Calculated properties

We ran r²SCAN on a (201)-oriented surface of YNiSn3 in Pbcm, no. 57 (no spin) and found that its work function is 4.0 eV.

We ran r2SCAN+rVV10 on BaSrSiSe4 in P2_1/m, no. 11 and found that its density is 4.69 g/cm³, its energy above competing phases is 29 meV/atom and its cohesive energy is 4.48 eV/atom.

We ran r²SCAN on YNiSn in P-62m, no. 189 and found that its volume is 20 Å³/atom. When YNiSn (Pnma) is measured, the volume is 20.30 Å³/atom (diffraction).

We ran r2SCAN+rVV10 on Ca3Bi2O in Cmcm, no. 63 and found that its bulk modulus is 46 GPa.

When ScTaC2 in I4_1/amd, no. 141 is calculated with r²SCAN, the net moment is 0.0 μB/atom.

We ran r²SCAN on SrTh3Bi4 in Cmmm, no. 65 and found that its bulk modulus is 61 GPa.

We ran r²SCAN on Ba2AgInO4 in P4/mmm, no. 123 and found that its net moment is 0.0 μB/atom.

When TiNbIr2 in I4/mmm, no. 139 (double counting: fixed, bands: pbesol, kelvin: 600) is calculated with PBEsol+DMFT at 600 K with a fixed double counting, paramagnetic, the paramagnet's gap by DMFT is 0.0 eV, the mass enhancement by DMFT is 1.14, the electronic heat capacity coefficient γ by DMFT, per formula unit is 12.2 mJ/(mol K²), the lasting local moment by DMFT is 0.22 μB and the instantaneous local moment by DMFT is 1.715 μB.